DFT results

crystal  symmetry  method  atomic volume [Å³ per atom]  experiment
M-samarium tantalate  -  r2SCAN  12.9  -
cubic PbHfO3  Pm-3m  HSE06  14.1  PbHfO3 (Pbam): volume = 14.12 Å³/atom (diffraction)
BeIr2Lu2  Immm, orthorhombic  PBEsol  17.4  -
Cl3GeH3O  R3, rhombohedral  r2SCAN+D4  20.1  -
YSbSiO6  P312  r2SCAN  11.6  -
KPt2Sn2  P4/nmm, tetragonal  r2SCAN+rVV10  23.2  -
AcAl2LaO6  Pmma, orthorhombic  r2SCAN  11.2  -
MoSi  P4/nmm, tetragonal  PBEsol  13.8  -
Be2LiP2  P-3m1, trigonal  r2SCAN  14.0  -
HRbTe  Pmc2_1, orthorhombic  r2SCAN+rVV10  29.3  -
CuBr2Cl5  P2/c  r2SCAN+rVV10  25.7  -
YAlSn  Cmcm  r2SCAN  23.6  -
strontium fluoroberyllate (SrBeF4)  P2_1/c, monoclinic  r2SCAN  12.3  -
BiNaPb  P-6m2, hexagonal  r2SCAN+rVV10  29.9  -
ytterbium rhodium silicide (YbRh2Si2)  I4/mmm, tetragonal  PBE  16.5  -
Cu4KS3  P4/mmm, tetragonal  r2SCAN+rVV10  16.9  -
Hf3Pd2  I4/mmm  r2SCAN  18.9  -
Cl6Cs2HgNi  I4/mmm, tetragonal  r2SCAN+rVV10  27.6  -
H6LaNaOs  P3m1, trigonal  r2SCAN+rVV10  10.4  -
Ac2HfMgO6  P2_1/c, monoclinic  PBEsol  13.5  -
1T-niobium diselenide  -  r2SCAN  23.1  NbSe2 (P-6m2): volume = 22.24 Å³/atom (diffraction)
Li2SrSiO4  P3121  r2SCAN  11.3  -
FePZr  Pnma, orthorhombic  r2SCAN  14.6  -
HfRb2Se3  C2/c, monoclinic  r2SCAN+rVV10  33.5  -
tungsten sulfoselenide (WSeS)  R3m, rhombohedral  r2SCAN+rVV10  19.3  -
MoSn5Se2  P-3m1  r2SCAN+rVV10  25.0  -
AcInN2  P6_3/mmc, hexagonal  r2SCAN  16.0  -
Au2SO3  R-3  r2SCAN  20.1  -
Cs2TeSe2  Cmc21  r2SCAN+rVV10  38.5  -
F12Hg3K2Sn2  C2/m, monoclinic  r2SCAN+rVV10  16.2  -
LuRbSe2  R-3m, rhombohedral  r2SCAN  29.4  volume = 29.06 Å³/atom (153 K, diffraction)
Ir4Li2OsZn  P-6m2, hexagonal  r2SCAN  13.8  -